Computed values

- TaNb3C3 (R3m): r2SCAN meta-GGA lattice parameter a 3.133 Å, c lattice constant 30.73 Å, crystal density 9.449 g cm⁻³, mean distance to the closest neighbouring atom 2.197 Å
- Mo4TaN5 (Amm2): WC average DOS within approximately ±0.2 eV of the Fermi level 0.487 states/eV per atom
- NiCo2W (P4/mmm), fixed TiCo2Ni cell: r2SCAN meta-GGA calculated VBM–CBM gap 0.0 eV
- In2Ga2PSb3 (P3m1), -0.8% uniaxial strain along [0001]: r2SCAN meta-GGA (remark: without LO-TO splitting) highest optical phonon frequency at Γ 315 cm⁻¹
- MgNiGe (P4/nmm): GGA-PBEsol mean atomic volume 15 Å³ per atom; vs observed: MgNiGe (Pnma): volume 15.25 Å³/atom (293 K, diffraction)
- SrThCl6 (R-3): GGA-PBEsol bulk modulus B 8 GPa
- NaLiAg2HfS4 (P-42m), -1% biaxial strain in the (001) plane: r2SCAN meta-GGA εs 6
- AuSbO4 (C2/c): r2SCAN meta-GGA calculated lowest direct band-gap energy E_dir 2.532 eV
- Ru2MoSi (P4/mmm): r2SCAN+rVV10 calculated VBM–CBM gap 0.0 eV
- PtB (Pnma), on the lattice of NiB: HSE06 hybrid DFT calculated VBM–CBM gap 0.0 eV
- In2Tl3Cl2Br3 (Cm), -1.2% biaxial strain parallel to (001): HSE06 hybrid DFT (remark: without LO-TO splitting) highest optical phonon frequency at Γ 120 cm⁻¹
- PtCoRuW (Pmmm): PET-OMat-S (machine-learned potential) mean atomic volume 14 Å³ per atom
- MnPt8 (I4/mmm), +2.25% shear strain between [100] and [001]: r2SCAN meta-GGA total magnetic moment per atom 0.6 μ_B/atom
- SnPb3Se2S2 (C2/m): r2SCAN meta-GGA average distance between S and its 6 nearest neighbours 2.987 Å, average distance between Se and its 6 nearest neighbours 3.053 Å
- ZnSrO2 (R-3m), -2% biaxial strain parallel to (10-10): r2SCAN+D4 εs 6
- Nb2CuS5O (P1), uniaxial strain ∥ [010]: +3%: PET-OMAD-S (machine-learned potential) mean atomic volume 21 Å³ per atom